Simulation summary

- In4AlGa3O12 (R3): DFT (PBE) heat of formation -1.78 eV per atom
- monoclinic MgTiO3 (magnesium titanate) (C2/m): MACE-MPA-0 (machine-learned potential) heat of formation -3.06 eV per atom; vs measured: MgTiO3 (R-3): formation enthalpy -1570 kJ/mol (298 K, Kubaschewski's thermochemical tables)
- orthorhombic S2 Se1 Zn3 (Imm2): MACE-MPA-0 (machine-learned potential) heat of formation -0.78 eV per atom
- anti-CdI2-type dititanium oxide: DFT-LDA (remark: doubtful: it includes the strain energy of another functional's geometry) heat of formation -2.11 eV per atom